Calculated properties

| Crystal | Symmetry | System | Theory | Remark | Result | experimental value |
|---|---|---|---|---|---|---|
| Mg5ZnO6 | R32 | +1% biaxial strain in the (0001) plane, other dimensions held | r2SCAN | - | ΔE vs. the undeformed cell 1.985 meV atom⁻¹; average in-plane normal stress (+ tensile, − compressive) 3.150 GPa | - |
| MgAgIn | F-43m | - | PET-OMAD-S (machine-learned potential) | - | incompressibility 55 GPa | - |
| Y$_3$Zr$_3$Sb$_5$As | Cm, no. 8 | - | PET-MAD-S 1.6 (machine-learned potential) | - | incompressibility 76 GPa | - |
| Y2NiSi | Amm2 | - | PBEsol | without LO-TO splitting | highest Γ-point phonon frequency 305 cm⁻¹ | - |
| AgAl$_3$As$_2$Te$_2$ | P-4m2, no. 115 | +1.6% biaxial strain parallel to (100), zero out-of-plane strain | r2SCAN | - | average nearest-neighbour interatomic distance 2.579 Å; shortest Ag nearest-neighbour distance 2.813 Å; largest Ag–ligand distance in the first coordination shell 2.819 Å | - |
| MgZr2Ti | P4/mmm | - | MACE-MPA-0 (machine-learned potential) | - | formation enthalpy -0.01 eV per atom | - |
| CoNi$_3$Si$_8$ | Cmmm, no. 65 | - | r2SCAN | - | ρ(300 K) 7.2 uOhm cm | - |
| Mg$_3$Ir$_2$RhGa$_3$ | P-62m, no. 189 | - | PBEsol | - | frequency of the lowest Γ-point optical mode (negative values denote imaginary frequencies) 74.87 cm⁻¹; phonon-limited basal-plane resistivity at 300 K 10.32 uOhm cm; ρ$_{ph}$(300 K) along c 31.15 uOhm cm; dimensionless electron–phonon coupling λ$_{el}$-ph 0.346; electron mean free path (EMFP) at 300 K 9.757 nm | - |
| Sc$_4$PSe$_3$ | Pm-3m, no. 221 | -1% (111) biaxial strain | r2SCAN | - | lattice parameter along the a axis 5.399 Å; mass density 4.724 g/cm³; average nearest-neighbour interatomic distance 2.700 Å; shortest Se nearest-neighbour distance 2.700 Å; largest Se–ligand distance in the first coordination shell 2.700 Å; relative change in the (111) interplanar spacing 0.918 % | - |
| B5N4As | I-4 | - | TASK | - | computed smallest valence-to-conduction band gap at the same k-point 4.239 eV | - |
| ε-Fe2N-type divanadium carbide | - | - | rSCAN | - | density of states within about 0.2 eV of the Fermi energy 0.486 states/eV per atom | - |
| rock-salt strontium oxide | - | - | PBEsol+D3(BJ) | doubtful: it includes the strain energy of another functional's geometry | formation enthalpy -2.92 eV per atom | formation enthalpy -590.4 kJ/mol, or -3.06 eV/atom (298 K) |
| Zr$_6$Ga$_2$FeN$_3$ | C2/m, no. 12 | - | HSEsol | - | total magnetic moment per atom 0.15 Bohr magnetons per atom | - |
| AlB2-type HfB2 | P6/mmm | - | WC | - | volume per atom 9.8 Å^3/atom | volume 9.90 Å³/atom (diffraction) |
| Sc$_2$RuPt | P4/mmm, no. 123 | +1% (100) biaxial strain | PET-OMAD-S (machine-learned potential) | - | frequency of the lowest Γ-point optical mode (negative values denote imaginary frequencies) 117.8 cm⁻¹ | - |
| KAgZnS$_2$ | P2/c, no. 13 | - | PBEsol | doubtful: it relaxed to a cell whose proportions differ from the given one's by over 8% | effective mass of electrons 0.36 mₑ | - |
| NaCaCoH6 | F-43m | - | PBEsol | - | static dielectric constant ε$_0$ 9.1 | - |
| Pb$_2$ZnSe$_3$ | Cc, no. 9 | using the Cd$_2$ZnSe$_3$ cell parameters | HSE06 | - | frequency of the lowest Γ-point optical mode (negative values denote imaginary frequencies) 27.07 cm⁻¹ | - |
| calcite (calcium carbonate) | - | - | HSE06 | - | computed band gap 7.11 eV | - |
| TaAlSi | P3$_2$12, no. 153 | - | r2SCAN | - | ρ(300 K) 30.4 uOhm cm | - |
| TaW$_5$ | Cmmm, no. 65 | pressure: 3 GPa | PBEsol | without LO-TO splitting | highest Γ-point phonon frequency 223 cm⁻¹ | - |
| Ge4C | R3m | +2% biaxial strain in the (0001) plane | optPBE-vdW | - | density of states within about 0.2 eV of the Fermi energy 0.107 states/eV per atom | - |
| Pt$_3$SeS$_5$ | R3, no. 146 | - | r²SCAN+D3(BJ) | without LO-TO splitting | highest Γ-point phonon frequency 357 cm⁻¹ | - |
| Y2InSbO7 | Ama2 | - | DD-r²SCANH+SOC | - | computed smallest valence-to-conduction band gap at the same k-point 5.620 eV | Y2InSbO7 (pyrochlore, Fd-3m): optical gap 2.62 eV |